Computed values

| Crystal | Symmetry | Functional | Result | measured |
|---|---|---|---|---|
| rhombohedral ThNCl (thorium nitride chloride) | R-3m | HSE06 | atomic volume 24.0 A^3/atom | - |
| LiCrTeSe | R3m | r2SCAN+rVV10 | energy separation to the next band at the valence band maximum 0.00 eV; minimum interband spacing to the next-higher band over near-edge electron states 0.53 eV; minimum splitting between the top two valence bands near the VBM 0.00 eV | - |
| ThCl2 | R-3m | r2SCAN+rVV10 | magnetic moment 0.00 μB/atom | - |
| Cd3(SeO3)2(SeO4) | P21 | r2SCAN with independent particles and HSE06's gap, at 589 nm | birefringence at 589 nm (if below the direct band gap) 0.088; refractive index n at 589 nm (below the direct band gap) 1.90 | - |
| SrIn2 | Imma | r²SCAN | theoretical electronic band gap 0.00 eV | - |
| GaP (gallium(III) phosphide) | - | PBEsol, at 300 K with vibrations | mean atomic volume at room temperature from the PBEsol functional with lattice vibrations 20.25 A^3/atom | volume = 20.24 Å³/atom (diffraction) |
| hexagonal CdRbAs | P63/mmc | r2SCAN+rVV10 | density 4.80 g/cm3; decomposition energy (negative if stable) 29 meV per atom; cohesive energy of the solid 2.25 eV per atom | - |
| rock salt lanthanum monoxide | - | r2SCAN, from the Fermi surface | mean intraband plasma frequency 6.75 eV | - |
| HgICl | Cm | rev-vdW-DF2 | formation energy per atom -0.47 eV per atom | - |
| tetragonal Be3ZnSe4 | I-42m | r²SCAN | theoretical electronic band gap 3.15 eV | - |
| monoclinic CoPS3 (cobalt phosphorus trisulfide) | C2/m | r²SCAN | formation energy per atom -0.37 eV per atom | - |
| cubic SnY3B | Pm-3m | phonons alone in r2SCAN, at 300 K | 300 K mean free path of conduction electrons 8.7 nm | - |
| BiNiO3 | R3c | r²SCAN | atomic volume 11.4 A^3/atom | - |
| orthorhombic Li4KSb4 | Immm | PBEsol | formation energy per atom -0.42 eV per atom | - |
| monoclinic B2SO6 | C2 | r2SCAN+rVV10 | atomic volume 9.0 A^3/atom | - |
| orthorhombic InBaCsI4 | P212121 | r²SCAN | atomic volume 47.6 A^3/atom | - |